DFT results

L10 MnIr [P4/mmm]
functional: DFT-r2SCAN
average volume per atom: 13.6 Å³/atom
experiment: volume = 13.53 Å³/atom (diffraction)

rhombohedral Zr₁₂Nb₄C₁₆N [R3m], without spin polarization
functional: DFT-r2SCAN
average volume per atom: 12.4 Å³/atom

double perovskite La₂ZnTiO₆
functional: DFT-r2SCAN
average volume per atom: 12.4 Å³/atom
experiment: volume = 12.33 Å³/atom (diffraction)

B2 ScZn [Pm-3m]
functional: DFT-PBEsol
average volume per atom: 18.0 Å³/atom
experiment: volume = 18.80 Å³/atom (diffraction)